[HSE06+D3] trigonal Se (remark: of the electrons alone, at long wavelengths): index of refraction = 3.21, birefringence δ = 0.733 [observed: refractive index = 2.79 (trigonal, single crystal, at 1060 nm, in the basal plane, 296 K), size of the birefringence = 1.04 (trigonal)]
[PBEsol, harmonic, on the crystal relaxed again in that] tetragonal spinel ZnMn2O4: highest zone-center phonon frequency with LO-TO splitting = 673 cm⁻¹
[HSE06 hybrid DFT] cubic BaSnO3 (space group Pm-3m): computed minimum direct band gap = 3.03 eV [observed: smallest direct gap = 3.5 eV (cubic perovskite, approximate)]
[HSEsol] SrB6 (space group #221): average volume per atom = 10.3 Å³ per atom
[PBE0] Ca4Al6WO16 (space group I-43m): C33 = 116 GPa, C44 = 56.9 GPa, C66 = 56.9 GPa
[r²SCAN+D4] 1T-PtS2 (space group #164) (remark: without LO-TO splitting): highest Γ-point phonon frequency = 344 cm⁻¹ [observed: PtS2 (P-3m1): highest zone-centre phonon = 343 cm⁻¹ (film, Raman)]
[DFT (PBE)] K3CdB5O10 (space group #14) (remark: it relaxed far from the starting structure): computed band gap = 3.66 eV
[r2SCAN meta-GGA] Be4B (space group #129): average volume per atom = 7.9 Å³ per atom [observed: volume = 8.00 Å³/atom (diffraction)]
[B3LYP] face-centered cubic Pb: unit-cell edge length a = 5.098 Å [observed: a = 4.94 Å]
[vdW-DF-cx] CsInCl3 (space group #87): average volume per atom = 31.4 Å³ per atom
[r²SCANh] Ba5(BO3)3F (space group #62), on the r2SCAN structure: computed minimum direct band gap = 5.45 eV [observed: optical gap = 5.42 eV (orthorhombic, Sr5(BO3)3F type, single crystal, 80 K, optical absorption)]
[vdW-DF3-opt2] Fe3Al2Si4 (space group #63): heat of formation = -0.44 eV per atom
[LAK, Reuss's bound, as under hydrostatic pressure] Ca2N (space group #166): B0 = 35 GPa [observed: bulk modulus = 45 GPa (synchrotron powder XRD in a diamond-anvil cell at room temperature)]
[BEEF-vdW] anti-ReO3 Cu3N (remark: without LO-TO splitting): highest Γ-point phonon frequency = 601 cm⁻¹ [observed: Cu3N (cubic anti-ReO3, Pm-3m): highest zone-centre phonon = 629.1 cm⁻¹ (film, FTIR reflectivity and transmissivity)]
[B3LYP] chalcopyrite ZnSiP2 (space group #122) (remark: of the electrons alone, at long wavelengths): index of refraction = 2.96, birefringence δ = 0.00555 [observed: refractive index = 3.31 (at 600 nm, in the basal plane, 300 K), size of the birefringence = 0.007 (at 2066 nm, 300 K)]
[rev-vdW-DF2] fluorite CdF2 (space group Fm-3m): ωTO(Γ) = 212 cm⁻¹ [observed: zone-centre TO phonon = 202 cm⁻¹ (fluorite, single crystal, 295 K)]